Calculations on tetragonal Fe₆CoPt (P4/mmm, no. 123) with LDA yield a net magnetic moment μ of 2.28 μ_B/atom.
With BEEF-vdW, we obtain for La2AuGe (P4/mmm) (remark: doubtful: it includes the strain energy of another functional's geometry) an E_form of -0.76 eV atom⁻¹.
Calculations on magnesium-site silver in tetragonal MgCuIn₄ (I4/mcm, no. 140) (substituted fraction x = 1/4) with SevenNet-l3i5 (machine-learned potential) yield a substitutional energy of 0.07 eV.
With HLE16, we obtain for triclinic B₅P₂AsBiSb (P1, no. 1) an orientationally averaged effective hole mass (harmonic average) of 0.345 m_0.
With HSE06, we obtain for BiSbAsP (P1) (remark: doubtful: it includes the strain energy of another functional's geometry) an enthalpy of mixing ΔH_mix from the Pm end members BiSbAs₂ and BiSbP₂ of 3.861 meV per atom.
With PBEsol, we obtain for the (11-20) surface of MgAgCl3 (R-3) (13.0 Å film) an E_vac − E_VBM of 6.94 eV.
Calculations on the (11-20) surface plane of hexagonal NaBeP (P6₃/mmc, no. 194) (5.5-Å-thick slab) with HSE06 yield an electron affinity of 2.83 eV.
With PET-OMat-S (machine-learned potential), we obtain for Ta2TiVFe2 (C2/m) a Voigt–Reuss–Hill shear modulus of 71.14 GPa, a Hill-averaged Young's modulus of 189.5 GPa, an enthalpy of mixing ΔH_mix from the Imma end members TaVFe and TaTiFe of 8.266 meV per atom, a Hill-averaged Poisson ratio of 0.332, a polycrystalline longitudinal elastic wave velocity vl of 5.067 km/s and a S-wave velocity of the polycrystalline material of 2.543 km/s.
Measurements on undoped Zn3V2O8 (Cmce) find a band gap of 2.96 eV (powder, UV-vis absorption edge with integrating sphere). With LDA+U, we obtain for vanadium-site lead in orthorhombic Zn₃V₂O₈ (Cmce, no. 64) (substituted fraction x = 1/4) a calculated widest DOS gap near the Fermi level EF of 1.628 eV and a calculated highest occupied to lowest unoccupied eigenvalue gap of 0.000 eV.
With PBEsol, we obtain for the (1 1 0) surface plane of tetragonal YSi₂ (13.8-Å-thick slab) a surface formation energy of 0.91 J/m².
Calculations on the (1 1 0) surface plane of cubic Sr₂AgBi (Fm-3m, no. 225) (11.2-Å-thick slab) with r2SCAN yield an E_vac − E_VBM of 2.97 eV.
With r2SCAN, we obtain for the (0 1 0) surface plane of monoclinic Ga₃P₂As (Cc, no. 9) (11.7-Å-thick slab) an E_vac − E_VBM of 5.41 eV.